Computed values

At the PBE0 level, RbBiF6 (rubidium hexafluorobismuthate) in Fm-3m shows a computed smallest direct gap of 6.70 eV, a density ρ of 3.03 g/cm^3 and a signed distance to the hull of all other phases (positive above) of -97 meV/atom.
At the DFT-HSE06 level, Lu2ZnZrO6 in P21/c shows a computed smallest direct gap of 6.00 eV, a density ρ of 8.19 g/cm^3 and a signed distance to the hull of all other phases (positive above) of 92 meV/atom.
At the r2SCANh level, Mg4Se3 in P-43m shows a computed smallest direct gap of 1.24 eV, a density ρ of 2.98 g/cm^3 and a signed distance to the hull of all other phases (positive above) of 227 meV/atom.
According to r2SCAN+rVV10, BaGe2S5 in C2 has a computed smallest direct gap of 2.88 eV.
According to DFT-r2SCAN, BaReO3 in C2/m has a computed smallest direct gap of 0.82 eV.
At the DFT-HSE06 level, RaSrSF2 in P4/nmm shows a computed smallest direct gap of 3.82 eV.
According to DFT-HSE06, LiScZr2O6 in Pmn21 has a computed smallest direct gap of 5.79 eV.
At the DFT-HSE06 level, Tl2Ag3InTe4 in P21/m shows a computed smallest direct gap of 0.81 eV.
At the DFT-HSE06 level, Cs2HgSnO4 in I-4 shows a computed smallest direct gap of 2.49 eV.
At the DFT-r2SCAN level, Na5FeO4 in Pmmn shows a computed smallest direct gap of 1.99 eV.
At the DFT-HSE06 level, HgP2N4 in I-4 shows a computed smallest direct gap of 4.50 eV.
Measurements on VCl2 (hexagonal, P-3m1) find a density of 3.09 g/cm³. At the DFT-HSE06 level, VCl2 (vanadium dichloride) in Pmma shows a computed smallest direct gap of 3.40 eV and a density ρ of 2.81 g/cm^3.
As measured, LuGaO3 (phase not stated) has a density of 8.8 g/cm³. According to DFT-HSE06, LuGaO3 in R3c has a computed smallest direct gap of 5.36 eV and a density ρ of 8.67 g/cm^3.
In experiments on Sr2SiS4 (P21/m), the optical gap is 4.35 eV (roughly, the onset of absorption, at an unstated temperature, by diffuse reflectance, on a powder) and the density is 3.23 g/cm³ (monoclinic, X-ray density). According to r2SCANh, Sr2SiS4 in P21/m has a computed smallest direct gap of 4.20 eV and a density ρ of 3.20 g/cm^3.
According to DFT-HSE06, RbMn3O6 in C2/c has a computed smallest direct gap of 2.75 eV.
According to DFT-HSE06, LiAg2VO4 in I-4 has a computed smallest direct gap of 3.20 eV.